Simulation summary

r²SCAN predicts that Li4HgP2 in R-3m has an ion-clamped dielectric constant of 6.23. r²SCAN gives ZrV2O6F2 in C2/m an ion-clamped dielectric constant of 3.82. r²SCAN predicts that KNbB2O6 in Cm has an ion-clamped dielectric constant of 3.14. r²SCAN gives HfBr2Cl2 in P2/c an ion-clamped dielectric constant of 3.42. r²SCAN predicts that Cs5AgCl4 in R-3m has an ion-clamped dielectric constant of 2.81, a wavenumber of the softest optical phonon of 25 cm-1, a highest zone-centre phonon wavenumber with the longitudinal-optical (LO) correction of 148 cm-1 and a partial-Hessian vibrational wavenumber of Ag (other atoms frozen) of 47 cm-1. r²SCAN predicts that paratellurite (TeO2) has an ion-clamped dielectric constant of 5.01, a lowest optical phonon frequency ω_opt(Γ) of 57 cm-1 and a highest zone-centre phonon wavenumber with the longitudinal-optical (LO) correction of 800 cm-1. Measurements on it find an electronic permittivity of 5.38 (alpha, tetragonal paratellurite, single crystal, along c, 300 K, FT-IR reflectance). r²SCAN gives PbF2 in Fm-3m an ion-clamped dielectric constant of 3.19. Measurements on PbF2 (Fm-3m) find an electronic permittivity of 2.9 (fluorite, approximate value). r²SCAN predicts that LiMgF3 in Pnma has an ion-clamped dielectric constant of 1.97, a wavenumber of the softest optical phonon of -36 cm-1 and a highest zone-centre phonon wavenumber with the longitudinal-optical (LO) correction of 652 cm-1. r²SCAN gives BiAlO3 in P4mm an ion-clamped dielectric constant of 5.23, a lowest optical phonon frequency ω_opt(Γ) of -31 cm-1 and a highest zone-centre phonon wavenumber with the longitudinal-optical (LO) correction of 779 cm-1. r²SCAN predicts that trigonal YOF has an ion-clamped dielectric constant of 3.24, a lowest optical phonon frequency ω_opt(Γ) of 137 cm-1 and a highest zone-centre phonon wavenumber with the longitudinal-optical (LO) correction of 601 cm-1. r²SCAN predicts that Tl3PO4 in P63 has an ion-clamped dielectric constant of 4.27, a lowest optical phonon frequency ω_opt(Γ) of 33 cm-1, a highest zone-centre phonon wavenumber with the longitudinal-optical (LO) correction of 1026 cm-1 and a mean polar phonon frequency of 62 cm-1. GGA-PBEsol predicts that TaRuAs in F-43m has an ion-clamped dielectric constant of 19.98, a lowest optical phonon frequency ω_opt(Γ) of 180 cm-1, a highest zone-centre phonon wavenumber with the longitudinal-optical (LO) correction of 303 cm-1, a mean Born dynamical charge on Ru of -6.95 e and a greatest of the three principal refractive indices of 4.47. r²SCAN gives NaBaBO3 in C2/m an ion-clamped dielectric constant of 2.98. r²SCAN gives Tl4OF2 in C2/m an ion-clamped dielectric constant of 6.72. r²SCAN predicts that Ca3B2N4 in R-3 has an ion-clamped dielectric constant of 4.04, a wavenumber of the softest optical phonon of 59 cm-1, a highest zone-centre phonon wavenumber with the longitudinal-optical (LO) correction of 1804 cm-1 and a reciprocal effective permittivity for polarons (1/ε∞ − 1/ε0) of 0.177. r²SCAN predicts that NaYTiO4 in Pnma has an ion-clamped dielectric constant of 4.44, a lowest optical phonon frequency ω_opt(Γ) of -207 cm-1 and a highest zone-centre phonon wavenumber with the longitudinal-optical (LO) correction of 730 cm-1. r²SCAN predicts that Li2Si4O9 in P2 has an ion-clamped dielectric constant of 2.12. r²SCAN predicts that YBi2O3Cl3 in Pmmn has an ion-clamped dielectric constant of 4.83. r²SCAN predicts that Rb8Hf4AsF21 in P3m1 has an ion-clamped dielectric constant of 2.58, a wavenumber of the softest optical phonon of -48 cm-1, a highest zone-centre phonon wavenumber with the longitudinal-optical (LO) correction of 586 cm-1, a greatest of the three principal refractive indices of 1.77 and a largest principal value of Z*(Hf) of 9.63 e. r²SCAN gives MgIn2Se4 in R-3m an ion-clamped dielectric constant of 6.09, a lowest optical phonon frequency ω_opt(Γ) of 25 cm-1 and a highest zone-centre phonon wavenumber with the longitudinal-optical (LO) correction of 287 cm-1. r²SCAN predicts that CaSnO3 in R3c has an ion-clamped dielectric constant of 3.90, a lowest optical phonon frequency ω_opt(Γ) of 167 cm-1, a highest zone-centre phonon wavenumber with the longitudinal-optical (LO) correction of 736 cm-1, a lowest IR-active phonon frequency of 167 cm-1 and a static birefringence Δn(0) of 0.88. r²SCAN predicts that RbK2TbCl6 in R3 has an ion-clamped dielectric constant of 2.37, a lowest optical phonon frequency ω_opt(Γ) of 32 cm-1, a highest zone-centre phonon wavenumber with the longitudinal-optical (LO) correction of 272 cm-1 and a mean polar phonon frequency of 96 cm-1. r²SCAN predicts that Rb2WO4 in Fddd has an ion-clamped dielectric constant of 2.42, a lowest optical phonon frequency ω_opt(Γ) of 24 cm-1 and a highest zone-centre phonon wavenumber with the longitudinal-optical (LO) correction of 937 cm-1. r²SCAN gives SmBiNb2O8 in C2 an ion-clamped dielectric constant of 5.26, a wavenumber of the softest optical phonon of 83 cm-1, a highest zone-centre phonon wavenumber with the longitudinal-optical (LO) correction of 818 cm-1 and a negative-permittivity bandwidth in the 770–1250 cm⁻¹ range of 0 cm-1. r²SCAN gives NaLiPb2Te3 in R3m an ion-clamped dielectric constant of 10.19, a lowest optical phonon frequency ω_opt(Γ) of 34 cm-1, a highest zone-centre phonon wavenumber with the longitudinal-optical (LO) correction of 323 cm-1 and a mean polar phonon frequency of 42 cm-1. r²SCAN predicts that NaCaHF2 in R-3m has an ion-clamped dielectric constant of 2.35, a wavenumber of the softest optical phonon of 97 cm-1, a highest zone-centre phonon wavenumber with the longitudinal-optical (LO) correction of 916 cm-1 and an in-phase vibration frequency of Na and its periodic replicas of 194 cm-1. r²SCAN gives PtGa2Se4 in I4/m an ion-clamped dielectric constant of 8.50. r²SCAN gives RbTlWO4 in C2 an ion-clamped dielectric constant of 3.15, a lowest optical phonon frequency ω_opt(Γ) of 27 cm-1 and a highest zone-centre phonon wavenumber with the longitudinal-optical (LO) correction of 943 cm-1. r²SCAN predicts that WMo2Te2O15 in P1 has an ion-clamped dielectric constant of 6.14, a wavenumber of the softest optical phonon of 46 cm-1, a highest zone-centre phonon wavenumber with the longitudinal-optical (LO) correction of 1021 cm-1, a largest principal value of Z*(Mo) of 10.26 e and a greatest of the three principal refractive indices of 2.53. r²SCAN predicts that BeBrCl in C2/m has an ion-clamped dielectric constant of 2.79. r²SCAN gives Zr5F16 in P4/nnc an ion-clamped dielectric constant of 4.35, a wavenumber of the softest optical phonon of 50 cm-1, a highest zone-centre phonon wavenumber with the longitudinal-optical (LO) correction of 574 cm-1, a greatest of the three principal refractive indices of 2.51 and a largest principal value of Z*(Zr) of 8.13 e. r²SCAN gives Rb2LiGaF6 in Fm-3m an ion-clamped dielectric constant of 2.19, a lowest optical phonon frequency ω_opt(Γ) of 111 cm-1 and a highest zone-centre phonon wavenumber with the longitudinal-optical (LO) correction of 508 cm-1.